Simulation summary

With r²SCAN+U, we obtain for Cs4Fe3O6(O2)3 (P-1) (remark: the magnetic order is undecided) a maximum atomic magnetic moment μ_max of 3.95 μB, a saturation magnetization of 0.12 T, an unsigned degree of spin polarisation at E_F of 12 % and an energy of the lowest non-ferromagnetic order relative to the ferromagnetic state of -25 meV per magnetic atom.
In the lab, CoFe2O4 (Fd-3m) shows a saturation magnetisation of 0.53 T (spinel, saturation). With r²SCAN, we obtain for cubic spinel cobalt ferrite a maximum atomic magnetic moment μ_max of 3.86 μB, a saturation magnetization of 1.08 T, an unsigned degree of spin polarisation at E_F of 10 % and an energy of the lowest non-ferromagnetic order relative to the ferromagnetic state of -145 meV per magnetic atom.
Calculations on CrV(BO3)2 (R-3) with r²SCAN yield a maximum atomic magnetic moment μ_max of 2.49 μB, a saturation magnetization of 0.66 T and an energy of the lowest non-ferromagnetic order relative to the ferromagnetic state of 8 meV per magnetic atom.
With r²SCAN, we obtain for NiPd3Be (P4mm) (remark: the magnetic order is undecided) a maximum atomic magnetic moment μ_max of 1.01 μB, a saturation magnetization of 0.00 T, an unsigned degree of spin polarisation at E_F of 0.0 % and an energy of the lowest non-ferromagnetic order relative to the ferromagnetic state of -0.4 meV per magnetic atom.
As measured, GdI2 (P63/mmc) has a saturation moment per atom of 2.443 μB (powder, magnetisation). With r²SCAN+rVV10, we obtain for GdI2 (P63/mmc) a maximum atomic magnetic moment μ_max of 7.41 μB, a saturation magnetization of 0.00 T and an energy of the lowest non-ferromagnetic order relative to the ferromagnetic state of 0.0 meV per magnetic atom.
Calculations on Mn6RuGe (Fm-3m) with r²SCAN (remark: the magnetic order is undecided) yield a maximum atomic magnetic moment μ_max of 3.78 μB, a saturation magnetization of 0.67 T, an unsigned degree of spin polarisation at E_F of 4 % and an energy of the lowest non-ferromagnetic order relative to the ferromagnetic state of -211 meV per magnetic atom.
With r²SCAN, we obtain for BaNdMn2O5 (P4/mmm) (remark: 4f moments left out) a maximum atomic magnetic moment μ_max of 3.54 μB, a saturation magnetization of 0.00 T, an unsigned degree of spin polarisation at E_F of 0.0 % and an energy of the lowest non-ferromagnetic order relative to the ferromagnetic state of -135 meV per magnetic atom.
Calculations on LiVO2 (Cmc2_1) with r²SCAN+U yield a maximum atomic magnetic moment μ_max of 1.46 μB, a saturation magnetization of 0.00 T and an energy of the lowest non-ferromagnetic order relative to the ferromagnetic state of -59 meV per magnetic atom.
Calculations on CoWCl5 (C2/m) with r²SCAN+U+rVV10 yield a maximum atomic magnetic moment μ_max of 2.64 μB, a saturation magnetization of 0.00 T and an energy of the lowest non-ferromagnetic order relative to the ferromagnetic state of -20 meV per magnetic atom.
As measured, EuS (Fm-3m) has a saturation magnetisation of 1.558 T (0 K). With r²SCAN+D3, we obtain for rock-salt EuS (Fm-3m) a maximum atomic magnetic moment μ_max of 6.78 μB, a saturation magnetization of 1.64 T, an unsigned degree of spin polarisation at E_F of 83 % and an energy of the lowest non-ferromagnetic order relative to the ferromagnetic state of 27 meV per magnetic atom.
Calculations on Li3Ru5Si2 (I4/mmm) with r²SCAN yield a maximum atomic magnetic moment μ_max of 1.15 μB, a saturation magnetization of 0.25 T, an unsigned degree of spin polarisation at E_F of 17 % and an energy of the lowest non-ferromagnetic order relative to the ferromagnetic state of 4 meV per magnetic atom.
Calculations on LaAcTi2O6 (R32) with r²SCAN yield a maximum atomic magnetic moment μ_max of 0.63 μB, a saturation magnetization of 0.18 T, an unsigned degree of spin polarisation at E_F of 99 % and an energy of the lowest non-ferromagnetic order relative to the ferromagnetic state of 4 meV per magnetic atom.
In the lab, Bi2CuO4 (P4/ncc) shows an ordered moment of 0.93 μB (for Cu, 1.5 K, neutron powder diffraction). Calculations on copper bismuth oxide (C2/c) with r²SCAN yield a maximum atomic magnetic moment μ_max of 0.62 μB, a saturation magnetization of 0.00 T and an energy of the lowest non-ferromagnetic order relative to the ferromagnetic state of -13 meV per magnetic atom.
Experiment gives CsMnBr3 (P63/mmc) an ordered moment of 3.5 μB (CsNiCl3 type, for Mn, 4.5 K). With r²SCAN, we obtain for cesium manganese bromide (P6_3/mmc) a maximum atomic magnetic moment μ_max of 4.48 μB, a saturation magnetization of 0.00 T and an energy of the lowest non-ferromagnetic order relative to the ferromagnetic state of -32 meV per magnetic atom.
With r²SCAN+U, we obtain for Rb3Mn2Br7 (I4/mmm) a maximum atomic magnetic moment μ_max of 4.51 μB, a saturation magnetization of 0.00 T and an energy of the lowest non-ferromagnetic order relative to the ferromagnetic state of -27 meV per magnetic atom.
With r²SCAN, we obtain for CsFeS2 (Immm) a maximum atomic magnetic moment μ_max of 3.27 μB and a saturation magnetization of 0.00 T.
Calculations on KNi2NbO6 (P312) with r²SCAN+rVV10 yield a maximum atomic magnetic moment μ_max of 1.59 μB, a saturation magnetization of 0.00 T and an energy of the lowest non-ferromagnetic order relative to the ferromagnetic state of -1 meV per magnetic atom.
Calculations on RbBaCrO4 (Ama2) with r²SCAN+U yield a maximum atomic magnetic moment μ_max of 0.78 μB, a saturation magnetization of 0.09 T and an energy of the lowest non-ferromagnetic order relative to the ferromagnetic state of 1 meV per magnetic atom.
With r²SCAN, we obtain for Pt(BF4)F (P4/n) a maximum atomic magnetic moment μ_max of 1.21 μB, a saturation magnetization of 0.00 T and an energy of the lowest non-ferromagnetic order relative to the ferromagnetic state of -93 meV per magnetic atom.
Experiment gives LiFeGe2O6 (P21/c) an ordered moment of 4.48 μB (for Fe, at 1.5 K, by neutron diffraction). Calculations on LiFeGe2O6 (C2/c) with r²SCAN+U yield a maximum atomic magnetic moment μ_max of 3.98 μB, a saturation magnetization of 0.00 T and an energy of the lowest non-ferromagnetic order relative to the ferromagnetic state of -10 meV per magnetic atom.
With r²SCAN, we obtain for Gd3AsO3 (C2/m) a maximum atomic magnetic moment μ_max of 6.85 μB.
With r²SCAN+U, we obtain for NiCoAl2O6 (R3) a maximum atomic magnetic moment μ_max of 1.63 μB, a saturation magnetization of 0.40 T and an energy of the lowest non-ferromagnetic order relative to the ferromagnetic state of 1.7 meV per magnetic atom.
Calculations on Yb2Pt2Br (R-3m) with r²SCAN yield a maximum atomic magnetic moment μ_max of 0.12 μB, a saturation magnetization of 0.03 T, an unsigned degree of spin polarisation at E_F of 21 % and an energy of the lowest non-ferromagnetic order relative to the ferromagnetic state of 1 meV per magnetic atom.
Calculations on Rb2NaOsO6 (Fmm2) with r²SCAN yield a maximum atomic magnetic moment μ_max of 0.80 μB, a saturation magnetization of 0.00 T and an energy of the lowest non-ferromagnetic order relative to the ferromagnetic state of -1 meV per magnetic atom.